PBE+D3(BJ) gives Mo₂S₃Te [P3m1] (ordered P3m1 structure with 20% unlike-atom pairs) a volume of 18.8 Å3/atom.
PET-OMat-S (machine-learned potential) gives In₆N₂As₃Sb [P3m1] (-1% uniaxial deformation along [112̄0]) a volume of 25.7 Å3/atom.
DFT (PBEsol) predicts that NiAuRuAl [Pmmm] (at 9 GPa) has a volume of 12.9 Å3/atom.
PET-OMAD-S (machine-learned potential) predicts that GeSi₃C₃Sn [Cm] has a volume of 13.9 Å3/atom.
DFT (PBE) gives Cd₄Pt₃ [C2/m] a volume of 21.1 Å3/atom.
SevenNet-0 (machine-learned potential) gives magnesium phosphide (Mg₃P₂) [Pn3̄m] ((111) in-plane biaxial strain of +0.75%) a volume of 22.4 Å3/atom. In experiments on unstrained Mg3P2 (Pn-3m), the volume is 20.75 Å³/atom (diffraction).
r2SCAN meta-GGA gives Sc2InHf2N5 [R-3m] (at 6 GPa) a volume of 12.5 Å3/atom.
DFT (PBEsol) predicts that Sn₃Cu₂Ag₁₀Sb [Pm] (+1.6% uniaxial deformation along [010]) has a volume of 17.7 Å3/atom.
SevenNet-0 (machine-learned potential) gives Sn₂In₂Ag₂Au₃ [Imm2] ((100) in-plane biaxial strain of -0.75%) a volume of 23.9 Å3/atom.
Tersoff (force field) predicts that BC8 carbon has a volume of 5.4 Å3/atom. When C (Fd-3m) is measured, the volume is 5.67 Å³/atom (diffraction).
DFT (PBEsol) gives Sn2Ge5Si5 [P1] (remark: doubtful: it relaxed to a cell whose proportions differ from the given one's by over 8%) a volume of 23.3 Å3/atom.
r2SCAN meta-GGA predicts that Zn₃MgO₄ [P3m1] ((0001) in-plane biaxial strain of +1.6%) has a volume of 12.0 Å3/atom.
AM05 predicts that silver antimonate (AgSbO₃) [Pm3̄m] has a volume of 12.8 Å3/atom. As measured, AgSbO3 (Fd-3m) has a volume of 13.44 Å³/atom (298 K, diffraction).
DFT (PBEsol) gives HgSTe4 [Pmmn] (at 3 GPa) a volume of 26.2 Å3/atom.
MACE-MPA-0 (machine-learned potential) gives Sn4Pb9Si3 [P3m1] a volume of 35.8 Å3/atom.
r2SCAN meta-GGA gives GeTi₂O₆ [C2] a volume of 16.5 Å3/atom.
DFT (PBE) predicts that cubic double perovskite BiBa₂SbO₆ (-1% uniaxial deformation along [111]) has a volume of 16.3 Å3/atom. In experiments on unstrained BiBa2SbO6 (Fm-3m), the volume is 15.79 Å³/atom (diffraction).
r2SCAN meta-GGA gives HfSn2 [P6222] (-1.2% biaxial strain in the (0001) plane) a volume of 21.8 Å3/atom.
DFT (PBEsol) predicts that Pb₂FeSrS₆ [I4̄2m] has a volume of 25.5 Å3/atom.
PET-MAD-S 1.6 (machine-learned potential) predicts that CuPtAsS₂ [Cmc2₁] (+1.2% uniaxial deformation along [010]) has a volume of 17.7 Å3/atom. In experiments on unstrained CuPtAsS2 (Cmc21), the volume is 17.45 Å³/atom (diffraction).
DFT (PBEsol) gives Co₂TiZrP₂ [P4̄m2] a volume of 14.0 Å3/atom.
PBE+U predicts that Sb₄FeAl₇O₁₈ [P2] has a volume of 12.3 Å3/atom.
vdW-DF predicts that In₃Sc₄N₇ [R3̄m] (ordered R3̄m structure with 14% unlike-atom pairs) has a volume of 12.6 Å3/atom.
EAM (force field) gives Ni₂Fe [Cmmm] ((100) in-plane biaxial strain of +0.75%) a volume of 10.5 Å3/atom.